PBEsol predicts that AlScYN3 (P3m1) has a bulk modulus of 203 GPa.
PBE gives WSe3 (P-421m) a density of states within about 0.4 eV of the Fermi level of 0.606 states/eV per atom.
LDA gives SrSi2 (P-3m1) (remark: without LO-TO splitting) a highest zone-center phonon frequency of 423 cm⁻¹.
rigid-ion Morse (force field) gives SnSiGe2O8 (C2/c) a volume of 10 Å³ per atom.
PBE0@PBE gives HfSnSi2O8 (I-4m2) (-0.5% biaxial strain in the (001) plane) a computed smallest direct gap of 5.592 eV.
Tersoff (force field) gives ordered Ge0.6Si0.4 (R3m) ((100)-plane biaxial strain: +1.5%) a volume of 22 Å³ per atom.
PBE+D3(BJ) predicts that CdHgBr4 (C2/m) (on the lattice of CdHgCl4) (remark: doubtful) has a hole mass (harmonic mean over directions) of 0.750 m_e.
PBEsol gives Mn5FeSn2 (Amm2) (-2% uniaxial strain along [010]) a net magnetic moment of 1.2 μB per atom.
r2SCAN predicts that RuWCN (P3m1) has a computed band gap of 0.0 eV.
SevenNet-0 (machine-learned potential) gives TiZnMnO4 (Imma) (remark: without LO-TO splitting) a highest zone-center phonon frequency of 603 cm⁻¹.
PBEsol predicts that Pt3FePd4 (I4/mmm) has a density of 15.31 g/cm³, a mean distance to the nearest neighbour of 2.735 Å, a lattice constant a of 5.471 Å, a lattice constant c of 7.733 Å and a mean distance from the Pd site to its 12 nearest neighbours of 2.735 Å.
In the lab, SiO2 (rutile (stishovite), P42/mnm) shows a highest zone-centre phonon of 967 cm⁻¹ (Raman scattering). PBE gives SiO2 (I41/amd) (remark: without LO-TO splitting) a highest zone-center phonon frequency of 900 cm⁻¹.